## Ta₂MoN₃ (tantalum molybdenum nitride) (R32)
PET-MAD-S 1.6 (machine-learned potential) results
cell volume per atom: 10.5 Å³/atom

## Pb₂Cd₂STe₃ (P3m1)
r2SCAN+SOC results
harmonic mean of the directional hole effective masses: 0.328 mₑ

## NaGaAs (sodium gallium arsenide) (C2/m), +2.25% shear strain between [001] and [010]
DFT (r2SCAN) results
strain energy: 0.499 meV atom⁻¹
shearing stress: 0.306 GPa

## Pb₂MgS₃ (lead magnesium sulfide) (P3̄m1)
mBEEF results
electron effective mass: 0.33 mₑ

## V₂Sn intermetallic (I4/mmm), +2% biaxial strain in the (100) plane, other dimensions held
DFT (r2SCAN) results
lowest zone-centre optic mode frequency (negative when imaginary): 164.3 cm⁻¹

## Ru₂La₂GeSi (P4mm)
hybrid DFT (HSE06) results
formation energy from the elements: -0.88 eV/atom

## V2Mn (I4/mmm), -0.5% biaxial strain in the (110) plane
hybrid DFT (HSE06) results
calculated bandgap energy: 0.00 eV

## 3R-MoS₂ (R3m)
GFN1-xTB (tight binding) results
remark: doubtful: it relaxed to a cell whose proportions differ from the given one's by over 8%
cell volume per atom: 17.8 Å³/atom
experimental value: volume 17.68 Å³/atom (diffraction)

## SrCa₃Sn₂O₈ (strontium calcium tin oxide) (Pm)
r2SCAN+D3(BJ)-ATM results
calculated bandgap energy: 3.44 eV

## La2PdCu (Fm-3m)
hybrid DFT (HSE06) results
remark: without LO-TO splitting
top zone-centre optical mode: 101 cm⁻¹

## VTiCN (P2/m)
HISS results
calculated bandgap energy: 0.00 eV

## Ti₆Al₂C (titanium aluminum carbide) (P6̄2m), on the lattice of Ti6Ga2C
DFT (r2SCAN) results
ρ(300 K): 44.8 μΩ cm